Relaxed structures from a DFT study of interstitial Fe in Si2CN4 (Aea2)

They can include metastable forms and reference structures, such as a clean host or a free molecule. Learned potentials proposed many of the starting structures, and made any amorphous part.

A periodic cell (C12FeN48Si24, atomic moments summing to 2.2 μB), relaxed in r2SCAN with forces of up to 0.26 eV/Å left:
85
Lattice="10.9346 0 0 5.4673 -6.963 -7.2743 5.4673 6.963 -7.2743" pbc="T T T"
C 11.415 -0.021 -14.276
C 16.4 0.02 -14.305
C 13.513 0.048 -12.281
N 13.86 -1.17 -12.078
N 19.313 -1.111 -11.858
C 19.182 0.089 -11.893
N 19.055 1.288 -11.859
N 13.463 1.173 -11.734
Si 7.655 -4.153 -9.734
Si 13.136 -4.135 -9.703
Si 15.877 -2.855 -9.71
Si 10.392 -2.807 -9.697
Si 11.449 2.826 -9.695
Si 16.919 2.788 -9.717
Si 14.195 4.149 -9.711
Si 8.701 4.174 -9.655
N 16.29 -1.235 -9.477
C 16.422 -0.038 -9.501
N 16.572 1.157 -9.462
N 10.714 -1.174 -9.41
C 10.893 0.019 -9.425
N 11.059 1.212 -9.37
N 11.624 -3.765 -8.954
N 17.08 -3.841 -8.96
N 8.883 -3.231 -8.959
N 14.355 -3.165 -8.955
N 7.504 3.133 -8.958
N 12.963 3.208 -8.951
N 10.237 3.82 -8.956
N 15.706 3.753 -8.962
Si 5.958 -4.234 -7.271
Si 11.475 -4.117 -7.276
Si 8.693 -2.884 -7.282
Si 14.217 -2.777 -7.281
Si 7.65 2.735 -7.286
Si 13.151 2.873 -7.278
Si 15.913 4.141 -7.294
Si 10.388 4.163 -7.284
N 5.444 -5.833 -7.087
N 13.898 -1.128 -7.054
N 5.685 5.676 -7.059
N 11.19 -5.768 -7.017
N 8.3 -1.253 -7.035
C 8.205 -0.055 -7.039
C 13.72 0.064 -7.045
N 8.126 1.151 -6.98
N 13.554 1.259 -6.974
N 10.662 5.805 -6.988
N 8.834 3.797 -6.56
Fe 7.563 5.854 -6.595
N 7.489 -3.86 -6.535
N 12.969 -3.699 -6.52
N 10.217 -3.205 -6.532
N 15.712 -3.188 -6.523
N 6.12 3.058 -6.538
N 11.618 3.217 -6.538
N 14.363 3.887 -6.547
Si 4.932 -2.795 -4.852
Si 10.367 -2.822 -4.86
Si 11.48 2.826 -4.869
Si 8.725 4.136 -4.851
Si 14.204 4.223 -4.862
Si 7.636 -4.19 -4.845
Si 13.139 -4.064 -4.846
Si 5.974 2.811 -4.837
C 10.945 0.001 -4.651
N 5.378 -1.179 -4.635
N 10.735 -1.187 -4.623
C 5.481 0.018 -4.574
N 11.164 1.186 -4.626
N 5.589 1.214 -4.447
N 6.118 -3.788 -4.095
N 11.605 -3.772 -4.108
N 8.854 -3.176 -4.114
N 3.386 -3.044 -4.08
N 7.496 3.195 -4.105
N 12.981 3.242 -4.121
N 10.231 3.748 -4.115
N 4.78 3.833 -4.112
N 2.583 1.148 -2.35
C 8.228 0.013 -2.19
N 8.045 1.204 -2.183
N 8.407 -1.179 -2.146
C 2.696 -0.02 -2.112
N 2.803 -1.207 -1.809

A periodic cell (C12FeN48Si24, charge +1, atomic moments summing to 3 μB), relaxed in r2SCAN with forces of up to 0.29 eV/Å left:
85
Lattice="10.9346 0 0 5.4673 -6.963 -7.2743 5.4673 6.963 -7.2743" pbc="T T T"
C 11.369 -0.082 -14.347
C 16.34 0.039 -14.319
N 13.709 -1.158 -12.21
N 19.327 -1.121 -11.869
C 13.624 0.034 -11.92
C 19.18 0.077 -11.896
N 19.037 1.274 -11.861
N 13.528 1.204 -11.673
Si 7.648 -4.139 -9.752
Si 13.148 -4.121 -9.687
Si 10.387 -2.822 -9.694
Si 15.884 -2.823 -9.694
Si 11.459 2.813 -9.68
Si 16.915 2.799 -9.728
Si 8.701 4.136 -9.673
Si 14.207 4.176 -9.688
C 16.414 -0.017 -9.487
N 16.503 1.184 -9.489
N 10.692 -1.184 -9.409
N 16.322 -1.219 -9.434
C 10.891 0.006 -9.418
N 11.087 1.196 -9.364
N 17.082 -3.84 -8.954
N 14.357 -3.127 -8.951
N 7.508 3.102 -8.962
N 12.974 3.212 -8.951
N 10.235 3.812 -8.96
N 15.722 3.775 -8.953
N 11.626 -3.767 -8.949
N 8.882 -3.26 -8.942
Si 5.971 -4.242 -7.27
Si 11.497 -4.113 -7.272
Si 8.705 -2.902 -7.266
Si 14.229 -2.763 -7.27
Si 7.651 2.691 -7.29
Si 13.138 2.877 -7.274
Si 15.916 4.087 -7.275
Si 10.364 4.178 -7.292
N 5.512 -5.863 -7.088
N 11.228 -5.779 -7.013
N 8.265 -1.29 -7.011
N 13.939 -1.116 -7.008
C 8.203 -0.09 -7.038
C 13.708 0.068 -7.013
N 8.152 1.118 -7.001
N 13.484 1.255 -6.958
N 5.698 5.628 -6.997
Fe 7.688 5.857 -7.042
N 10.443 5.861 -7.021
N 8.821 3.773 -6.56
N 7.514 -3.913 -6.516
N 12.983 -3.694 -6.518
N 10.231 -3.216 -6.523
N 15.724 -3.213 -6.521
N 6.127 3.013 -6.528
N 11.615 3.285 -6.534
N 14.367 3.863 -6.542
Si 4.944 -2.81 -4.853
Si 10.386 -2.783 -4.86
Si 11.453 2.875 -4.87
Si 8.703 4.135 -4.862
Si 14.209 4.215 -4.861
Si 7.656 -4.133 -4.811
Si 13.145 -4.077 -4.85
Si 5.98 2.787 -4.822
N 10.755 -1.145 -4.659
C 10.912 0.052 -4.675
N 5.398 -1.201 -4.63
C 5.512 -0.005 -4.558
N 11.071 1.248 -4.637
N 5.634 1.188 -4.415
N 6.127 -3.809 -4.087
N 11.617 -3.742 -4.112
N 3.402 -3.071 -4.087
N 8.869 -3.135 -4.1
N 7.497 3.211 -4.089
N 12.964 3.254 -4.128
N 4.775 3.804 -4.106
N 10.218 3.833 -4.115
N 2.56 1.144 -2.402
C 2.67 -0.024 -2.186
C 8.249 0.034 -2.169
N 8.093 1.228 -2.179
N 8.409 -1.161 -2.1
N 2.765 -1.22 -1.865

A periodic cell (C12FeN48Si24, charge +1, atomic moments summing to 2.9 μB), relaxed in r2SCAN with forces of up to 0.17 eV/Å left:
85
Lattice="10.9346 0 0 5.4673 -6.963 -7.2743 5.4673 6.963 -7.2743" pbc="T T T"
C 11.07 -0.049 -14.343
C 16.305 0.032 -14.317
N 13.701 -1.212 -12.206
C 13.599 0.001 -12.031
C 19.175 0.08 -11.886
N 19.02 1.275 -11.877
N 19.337 -1.115 -11.84
N 13.502 1.167 -11.724
Si 7.649 -4.155 -9.738
Si 13.152 -4.125 -9.681
Si 10.395 -2.82 -9.686
Si 15.878 -2.812 -9.699
Si 11.471 2.81 -9.682
Si 16.92 2.805 -9.726
Si 8.706 4.126 -9.672
Si 14.214 4.171 -9.698
C 16.408 -0.01 -9.496
N 16.478 1.193 -9.509
N 10.701 -1.186 -9.382
N 16.335 -1.212 -9.431
C 10.909 0.003 -9.401
N 11.113 1.192 -9.355
N 17.073 -3.832 -8.957
N 8.889 -3.266 -8.951
N 7.515 3.089 -8.961
N 12.985 3.217 -8.951
N 10.244 3.803 -8.96
N 15.732 3.792 -8.952
N 11.628 -3.781 -8.946
N 14.352 -3.114 -8.949
Si 5.966 -4.175 -7.273
Si 11.495 -4.128 -7.27
Si 8.702 -2.918 -7.277
Si 14.219 -2.737 -7.271
Si 7.65 2.692 -7.286
Si 13.165 2.906 -7.271
Si 15.938 4.124 -7.279
Si 10.37 4.167 -7.293
N 5.505 -5.812 -7.039
N 11.245 -5.802 -7.003
N 8.255 -1.313 -6.999
N 13.921 -1.094 -7.011
C 8.163 -0.114 -7.036
C 13.715 0.096 -7.008
N 8.07 1.09 -7.009
N 5.736 5.688 -7.045
Fe 7.975 5.84 -7.03
N 10.364 5.865 -7.03
N 13.514 1.285 -6.942
N 7.506 -3.925 -6.522
N 12.984 -3.689 -6.523
N 10.222 -3.237 -6.525
N 15.723 -3.17 -6.516
N 6.137 3.06 -6.522
N 11.649 3.318 -6.532
N 8.861 3.704 -6.545
N 14.39 3.903 -6.538
Si 13.141 -4.069 -4.852
Si 10.386 -2.791 -4.867
Si 11.471 2.876 -4.876
Si 8.71 4.099 -4.862
Si 7.661 -4.169 -4.818
Si 4.949 -2.804 -4.835
Si 5.98 2.795 -4.823
Si 14.218 4.221 -4.848
N 10.734 -1.147 -4.671
C 10.913 0.047 -4.7
N 11.088 1.242 -4.683
N 5.402 -1.201 -4.58
C 5.497 -0.001 -4.551
N 5.595 1.198 -4.448
N 6.134 -3.821 -4.093
N 11.621 -3.732 -4.108
N 8.875 -3.164 -4.105
N 3.408 -3.083 -4.087
N 7.502 3.177 -4.086
N 12.977 3.249 -4.117
N 4.789 3.819 -4.1
N 10.232 3.819 -4.111
N 2.517 1.132 -2.353
C 8.257 0.035 -2.167
N 8.416 -1.16 -2.134
C 2.654 -0.04 -2.149
N 8.111 1.231 -2.132
N 2.769 -1.242 -1.884

A periodic cell (C24FeN96Si48, charge +2, atomic moments summing to 3.8 μB), relaxed in r2SCAN:
169
Lattice="0 -13.9259 0 0 0 -14.5487 10.9346 -6.963 -7.2743" pbc="T T T"
N 10.251 -17.125 -21.077
Si 7.659 -18.019 -19.412
Si 10.407 -16.759 -19.395
Si 8.77 -9.718 -19.401
C 8.237 -6.903 -19.17
N 8.039 -5.716 -19.16
N 10.839 -15.152 -19.142
N 8.453 -8.089 -19.126
N 8.884 -17.068 -18.653
N 7.543 -10.683 -18.667
N 10.278 -10.119 -18.658
Si 8.725 -16.711 -16.976
Si 7.704 -11.072 -16.997
Si 4.938 -9.79 -16.973
Si 10.429 -9.758 -16.974
Si 6.007 -4.155 -16.992
C 8.212 -13.894 -16.751
N 8.323 -15.095 -16.69
N 8.089 -12.695 -16.745
N 10.841 -8.143 -16.727
C 5.426 -6.968 -16.716
N 5.622 -5.776 -16.72
N 5.216 -8.155 -16.644
N 7.51 -17.699 -16.233
N 10.246 -17.064 -16.235
N 6.181 -10.739 -16.236
N 3.436 -10.256 -16.224
N 8.905 -10.096 -16.235
N 4.774 -3.179 -16.238
Si 7.674 -18.036 -14.556
Si 4.913 -16.754 -14.574
Si 10.405 -16.704 -14.558
Si 0.508 -11.13 -14.556
Si 6.054 -11.11 -14.567
Si 3.263 -9.918 -14.55
Si 8.748 -9.737 -14.557
Si 2.188 -4.328 -14.57
Fe 2.479 -15.253 -14.359
C 0.12 -13.989 -14.366
C 5.311 -13.917 -14.362
N 5.737 -12.803 -14.35
N 0.329 -1.291 -14.36
N 10.762 -15.082 -14.283
N 4.777 -15.033 -14.328
C 10.923 -13.888 -14.295
N 0.069 -12.799 -14.324
N 2.824 -8.308 -14.266
N 8.351 -8.119 -14.288
C 2.727 -7.112 -14.296
C 8.158 -6.929 -14.299
N 2.633 -5.906 -14.261
N 7.949 -5.741 -14.247
N 6.165 -17.59 -13.794
N 8.894 -17.083 -13.805
N 2.049 -10.913 -13.8
N 7.541 -10.732 -13.804
N 4.779 -10.241 -13.802
N 10.26 -10.087 -13.804
N 0.701 -3.901 -13.797
N 3.369 -3.247 -13.829
N 2.736 -15.161 -12.229
Si 8.735 -16.715 -12.129
Si 2.196 -11.13 -12.09
Si 7.697 -11.07 -12.117
Si 4.944 -9.78 -12.144
Si 10.426 -9.748 -12.127
Si 0.519 -4.19 -12.095
Si 6.002 -4.108 -12.127
Si 3.245 -2.898 -12.111
N 5.261 -8.126 -11.978
C 5.431 -6.931 -11.977
N 8.363 -15.089 -11.864
C 2.663 -13.964 -11.936
C 8.218 -13.891 -11.884
C 0.019 -6.991 -11.855
N 5.584 -5.732 -11.94
N 8.062 -12.696 -11.847
N 10.844 -8.141 -11.824
N 0.144 -5.794 -11.782
N 2.563 -12.79 -11.747
N 7.506 -17.678 -11.378
N 10.248 -17.097 -11.383
N 0.677 -10.788 -11.374
N 6.178 -10.701 -11.375
N 3.429 -10.165 -11.389
N 8.907 -10.087 -11.376
N 2.043 -3.82 -11.353
N 4.765 -3.139 -11.384
Si 7.664 -18.035 -9.7
Si 10.414 -16.766 -9.708
Si 4.928 -16.7 -9.695
Si 0.525 -11.094 -9.678
Si 6.027 -11.061 -9.697
Si 3.275 -9.771 -9.71
Si 8.77 -9.736 -9.697
Si 2.21 -4.149 -9.662
N 5.266 -15.066 -9.487
C 5.477 -13.877 -9.481
N 2.897 -8.146 -9.487
C 2.753 -6.951 -9.46
N 10.875 -15.172 -9.405
C 0.019 -13.906 -9.442
N 0.143 -12.709 -9.379
N 5.674 -12.691 -9.431
N 8.496 -8.102 -9.369
C 8.25 -6.921 -9.443
N 2.615 -5.756 -9.38
N 8.024 -5.738 -9.446
N 6.151 -17.659 -8.954
N 8.896 -17.079 -8.953
N 2.055 -10.732 -8.96
N 7.539 -10.684 -8.952
N 10.284 -10.16 -8.957
N 4.794 -10.106 -8.961
N 3.412 -3.13 -8.954
N 0.689 -3.784 -8.946
Si 8.74 -16.689 -7.283
Si 2.219 -11.071 -7.279
Si 7.709 -11.038 -7.278
Si 10.473 -9.84 -7.29
Si 4.957 -9.73 -7.287
Si 0.529 -4.119 -7.266
Si 5.992 -4.088 -7.273
Si 3.259 -2.772 -7.272
N 2.875 -15.082 -7.002
N 8.445 -15.045 -7.026
C 2.731 -13.885 -7.029
C 8.283 -13.849 -7.039
N 2.588 -12.69 -6.993
N 8.137 -12.65 -6.994
N 5.321 -8.103 -7.031
C 5.479 -6.908 -7.045
N 0.145 -5.731 -6.966
N 5.641 -5.714 -7
N 7.508 -17.632 -6.532
N 0.696 -10.707 -6.545
N 6.191 -10.687 -6.535
N 3.442 -10.099 -6.538
N 8.94 -10.031 -6.546
N 2.052 -3.759 -6.534
N 4.775 -3.119 -6.519
Si 0.532 -11.084 -4.88
Si 6.029 -11.06 -4.864
Si 3.282 -9.747 -4.864
Si 2.207 -4.129 -4.868
Si 4.929 -16.688 -4.843
C 0.034 -13.906 -4.619
C 5.483 -13.88 -4.603
N 0.175 -12.71 -4.611
N 5.677 -12.691 -4.605
N 2.906 -8.128 -4.574
C 2.765 -6.932 -4.609
N 2.632 -5.733 -4.575
N 5.281 -15.069 -4.526
N 6.141 -17.678 -4.107
N 2.051 -10.72 -4.124
N 4.792 -10.116 -4.105
N 0.69 -3.795 -4.115
N 3.396 -3.12 -4.101
Si 2.193 -11.124 -2.476
Si 0.522 -4.197 -2.459
Si 3.243 -2.88 -2.425
N 2.547 -12.818 -2.347
C 2.663 -13.995 -2.21
C 0.025 -7.008 -2.191
N 0.12 -5.806 -2.18
N 2.744 -15.198 -1.91
N 0.686 -10.82 -1.686
N 2.053 -3.892 -1.682

A periodic cell (C24FeN96Si48, atomic moments summing to 2.1 μB), relaxed in r2SCAN:
169
Lattice="0 -13.9259 0 0 0 -14.5487 10.9346 -6.963 -7.2743" pbc="T T T"
N 10.811 -8.168 -21.503
N 10.245 -17.11 -21.081
Si 7.675 -18.069 -19.41
Si 10.425 -16.777 -19.4
Si 8.721 -9.784 -19.405
C 8.213 -6.964 -19.165
N 8.042 -5.773 -19.157
N 10.823 -15.148 -19.132
N 8.385 -8.158 -19.115
N 8.896 -17.107 -18.662
N 7.507 -10.751 -18.657
N 10.238 -10.17 -18.658
Si 8.751 -16.755 -16.983
Si 7.659 -11.119 -16.981
Si 4.934 -9.785 -16.981
Si 10.39 -9.826 -16.963
Si 6.007 -4.15 -16.986
N 10.904 -8.213 -16.808
N 8.373 -15.127 -16.716
C 8.213 -13.934 -16.748
N 8.055 -12.738 -16.721
N 5.319 -8.163 -16.714
C 5.475 -6.968 -16.746
N 5.63 -5.773 -16.718
N 7.521 -17.715 -16.238
N 10.266 -17.113 -16.243
N 6.148 -10.759 -16.233
N 3.419 -10.142 -16.237
N 8.876 -10.146 -16.226
N 4.785 -3.184 -16.24
Si 7.678 -18.081 -14.564
Si 4.948 -16.752 -14.566
Si 10.415 -16.769 -14.568
Si 0.533 -11.103 -14.561
Si 5.993 -11.118 -14.554
Si 3.263 -9.791 -14.559
Si 2.202 -4.16 -14.565
Si 8.727 -9.789 -14.546
N 5.301 -15.131 -14.282
N 10.787 -15.144 -14.28
C 5.463 -13.936 -14.316
N 0.146 -12.736 -14.325
N 5.636 -12.745 -14.297
N 2.903 -8.162 -14.296
N 8.372 -8.164 -14.29
C 2.736 -6.971 -14.323
C 8.209 -6.97 -14.32
N 2.57 -5.777 -14.286
N 8.037 -5.779 -14.284
C 0.01 -0.005 -14.31
N 6.164 -17.716 -13.812
N 8.898 -17.117 -13.815
N 7.508 -10.754 -13.804
N 2.034 -10.732 -13.812
N 10.246 -10.155 -13.806
N 4.776 -10.15 -13.808
N 0.684 -3.802 -13.809
N 3.431 -3.204 -13.82
Si 3.298 -2.811 -12.162
Si 8.74 -16.746 -12.142
Si 2.226 -11.129 -12.139
Si 7.665 -11.111 -12.128
Si 4.93 -9.784 -12.131
Si 10.4 -9.787 -12.13
Si 0.525 -4.17 -12.139
Si 6.01 -4.152 -12.138
N 2.812 -12.697 -12.017
N 2.906 -15.105 -11.937
N 8.361 -15.123 -11.875
C 8.203 -13.928 -11.899
N 8.046 -12.734 -11.862
N 5.329 -8.161 -11.876
N 10.776 -8.164 -11.869
C 0.053 -6.993 -11.884
C 5.48 -6.966 -11.9
C 10.933 -6.969 -11.895
N 5.632 -5.771 -11.863
C 2.522 -13.884 -11.793
N 0.226 -5.797 -11.849
N 7.519 -17.708 -11.385
N 10.252 -17.103 -11.387
N 0.691 -10.808 -11.391
N 6.151 -10.749 -11.38
N 3.41 -10.108 -11.385
N 8.885 -10.141 -11.378
N 2.009 -3.68 -11.357
N 4.781 -3.19 -11.383
Fe 1.323 -1.22 -10.902
Si 7.67 -18.064 -9.708
Si 4.934 -16.745 -9.707
Si 10.404 -16.742 -9.711
C 0.275 -13.94 -9.743
Si 0.53 -11.176 -9.707
Si 5.995 -11.106 -9.706
Si 3.253 -9.789 -9.709
Si 8.73 -9.775 -9.704
Si 2.201 -4.15 -9.697
N 5.284 -15.116 -9.452
C 5.456 -13.922 -9.471
C 10.926 -13.92 -9.469
C 2.743 -6.968 -9.494
C 8.199 -6.956 -9.467
N 2.615 -5.767 -9.515
N 10.773 -15.115 -9.445
N 5.628 -12.731 -9.427
N 2.878 -8.161 -9.422
N 8.359 -8.151 -9.434
N 8.039 -5.762 -9.437
N 0.081 -12.769 -9.348
N 6.153 -17.705 -8.958
N 8.887 -17.096 -8.961
N 2.052 -10.776 -8.962
N 7.513 -10.746 -8.957
N 4.776 -10.137 -8.96
N 10.25 -10.125 -8.954
N 3.416 -3.181 -8.952
N 0.674 -3.842 -8.949
Si 8.736 -16.742 -7.283
Si 2.211 -11.118 -7.285
Si 7.669 -11.106 -7.283
Si 4.933 -9.778 -7.285
Si 10.406 -9.776 -7.277
Si 0.527 -4.173 -7.265
Si 5.998 -4.14 -7.282
Si 3.259 -2.822 -7.274
N 2.857 -15.131 -7.019
N 8.366 -15.116 -7.012
C 2.737 -13.931 -7.035
C 8.209 -13.922 -7.042
N 2.622 -12.733 -6.992
N 8.053 -12.727 -7.01
N 5.315 -8.154 -7.015
C 0.008 -6.987 -7.022
C 5.467 -6.959 -7.046
N 0.164 -5.792 -6.975
N 5.619 -5.763 -7.016
N 7.512 -17.706 -6.536
N 0.696 -10.769 -6.534
N 6.153 -10.747 -6.536
N 3.418 -10.132 -6.534
N 8.887 -10.133 -6.532
N 2.047 -3.802 -6.53
N 4.779 -3.172 -6.533
Si 4.938 -16.745 -4.856
Si 0.534 -11.116 -4.859
Si 5.993 -11.109 -4.861
Si 3.263 -9.784 -4.857
Si 2.204 -4.148 -4.851
N 5.309 -15.122 -4.587
C 5.466 -13.927 -4.62
N 0.155 -12.738 -4.582
N 5.624 -12.733 -4.591
N 2.888 -8.16 -4.578
C 2.733 -6.966 -4.608
N 2.579 -5.771 -4.576
N 6.158 -17.714 -4.114
N 2.049 -10.757 -4.111
N 4.78 -10.141 -4.11
N 0.686 -3.788 -4.108
N 3.42 -3.175 -4.109
Si 2.202 -11.111 -2.434
Si 0.526 -4.141 -2.431
Si 3.267 -2.82 -2.432
N 2.89 -15.125 -2.155
C 2.732 -13.93 -2.189
N 2.573 -12.736 -2.162
N 0.143 -5.761 -2.158
N 0.686 -10.748 -1.69
N 2.045 -3.79 -1.687

A periodic cell (C24FeN96Si48, charge -2, atomic moments summing to 2 μB), relaxed in r2SCAN:
169
Lattice="0 -13.9259 0 0 0 -14.5487 10.9346 -6.963 -7.2743" pbc="T T T"
N 10.791 -19.731 -21.575
N 10.264 -17.079 -21.086
Si 7.659 -18.044 -19.407
Si 10.425 -16.768 -19.407
Si 8.77 -9.741 -19.409
C 8.22 -6.931 -19.161
N 10.787 -15.14 -19.102
N 8.412 -8.12 -19.105
N 8.002 -5.746 -19.136
N 8.89 -17.099 -18.653
N 7.532 -10.7 -18.66
N 10.262 -10.149 -18.644
Si 8.735 -16.749 -16.977
Si 7.689 -11.097 -16.994
Si 4.918 -9.822 -16.952
Si 10.424 -9.783 -16.973
Si 5.993 -4.161 -16.981
C 8.217 -13.925 -16.766
N 8.091 -12.726 -16.777
N 8.348 -15.123 -16.697
N 5.27 -8.185 -16.661
N 10.797 -8.16 -16.698
C 5.465 -6.996 -16.728
N 5.663 -5.805 -16.735
N 7.517 -17.724 -16.231
N 10.251 -17.102 -16.229
N 2.822 -15.183 -16.243
N 6.175 -10.773 -16.23
N 3.42 -10.24 -16.23
N 8.905 -10.144 -16.221
N 4.78 -3.21 -16.232
C 2.585 -13.895 -16.08
Si 7.678 -18.077 -14.552
Si 4.921 -16.817 -14.557
Si 10.402 -16.741 -14.555
Si 0.478 -11.23 -14.552
Si 6.022 -11.17 -14.558
Si 3.24 -9.917 -14.556
Si 2.186 -4.272 -14.56
Si 8.742 -9.793 -14.546
N 10.756 -15.108 -14.296
Fe 2.221 -14.582 -14.3
C 5.498 -14 -14.312
C 0.454 -13.905 -14.299
N 5.76 -12.822 -14.324
N 2.907 -8.283 -14.269
N 8.366 -8.166 -14.28
C 2.696 -7.1 -14.322
C 8.22 -6.97 -14.317
N 2.484 -5.914 -14.313
N 8.075 -5.775 -14.294
N 5.266 -15.183 -14.241
N 0.111 -1.231 -14.24
N 6.168 -17.745 -13.8
N 8.89 -17.103 -13.799
N 2.019 -10.859 -13.816
N 7.525 -10.758 -13.794
N 4.775 -10.25 -13.804
N 10.255 -10.145 -13.794
N 0.678 -3.886 -13.803
N 3.448 -3.369 -13.811
C 2.557 -13.867 -12.528
N 2.736 -15.14 -12.262
Si 3.22 -2.785 -12.185
Si 8.732 -16.745 -12.119
Si 2.211 -11.243 -12.135
Si 7.68 -11.091 -12.11
Si 4.913 -9.816 -12.145
Si 10.419 -9.78 -12.116
Si 0.542 -4.17 -12.118
Si 5.976 -4.14 -12.118
N 8.368 -15.109 -11.875
C 8.211 -13.914 -11.883
N 5.278 -8.166 -11.949
N 10.812 -8.161 -11.861
C 5.442 -6.97 -11.924
N 2.604 -12.825 -11.766
N 8.059 -12.718 -11.836
C 0.012 -6.982 -11.841
N 0.166 -5.787 -11.777
N 5.607 -5.775 -11.847
N 7.498 -17.695 -11.373
N 10.245 -17.109 -11.375
N 0.694 -10.778 -11.376
N 6.165 -10.728 -11.369
N 3.408 -10.173 -11.395
N 8.899 -10.119 -11.367
N 2.052 -3.795 -11.37
N 4.754 -3.151 -11.392
Si 7.657 -18.039 -9.691
Si 10.432 -16.783 -9.688
Si 4.913 -16.707 -9.723
Si 0.54 -11.118 -9.705
Si 6.013 -11.075 -9.691
Si 3.262 -9.79 -9.732
Si 8.767 -9.751 -9.684
Si 2.215 -4.138 -9.702
N 5.255 -15.074 -9.463
C 10.921 -13.953 -9.476
C 5.454 -13.886 -9.471
N 2.898 -8.152 -9.483
C 2.746 -6.957 -9.477
C 8.206 -6.932 -9.456
N 10.818 -15.153 -9.428
C 0.014 -13.926 -9.44
N 0.144 -12.73 -9.371
N 5.671 -12.702 -9.403
N 8.405 -8.121 -9.433
N 2.598 -5.761 -9.407
N 7.979 -5.749 -9.442
N 8.89 -17.087 -8.953
N 4.779 -10.117 -8.953
N 6.143 -17.649 -8.947
N 2.044 -10.723 -8.944
N 7.526 -10.701 -8.945
N 10.272 -10.134 -8.944
N 0.702 -3.788 -8.937
N 3.419 -3.16 -8.941
Si 8.754 -16.717 -7.274
Si 2.212 -11.074 -7.272
Si 7.705 -11.048 -7.268
Si 4.934 -9.739 -7.279
Si 10.492 -9.718 -7.263
Si 0.554 -4.135 -7.26
Si 5.989 -4.081 -7.268
Si 3.262 -2.789 -7.267
C 5.452 -6.907 -7.055
N 2.873 -15.091 -7.015
N 8.371 -15.076 -7.041
C 2.731 -13.895 -7.038
C 8.222 -13.879 -7.048
N 2.589 -12.699 -7.003
N 8.068 -12.682 -6.999
N 5.289 -8.102 -7.038
C 0.008 -6.955 -7.035
N 0.195 -5.765 -6.989
N 5.609 -5.712 -7.017
N 7.506 -17.66 -6.526
N 0.698 -10.719 -6.525
N 6.175 -10.683 -6.533
N 3.427 -10.108 -6.513
N 8.928 -10.078 -6.536
N 2.059 -3.761 -6.501
N 4.77 -3.128 -6.497
Si 0.539 -11.103 -4.851
Si 6.017 -11.059 -4.86
Si 4.919 -16.693 -4.811
Si 3.254 -9.777 -4.822
Si 2.226 -4.105 -4.814
N 5.34 -15.078 -4.554
C 0.011 -13.926 -4.634
C 5.491 -13.883 -4.609
N 0.121 -12.728 -4.649
N 5.672 -12.693 -4.622
N 2.888 -8.135 -4.575
C 2.765 -6.934 -4.599
N 2.651 -5.731 -4.571
N 6.141 -17.692 -4.101
N 2.043 -10.758 -4.093
N 4.787 -10.121 -4.097
N 0.686 -3.802 -4.098
N 3.396 -3.083 -4.057
Si 2.208 -11.276 -2.42
Si 0.527 -4.169 -2.418
N 2.59 -12.894 -2.342
Si 3.22 -2.748 -2.337
N 0.078 -5.787 -2.198
N 0.686 -10.81 -1.684
N 2.058 -3.893 -1.688
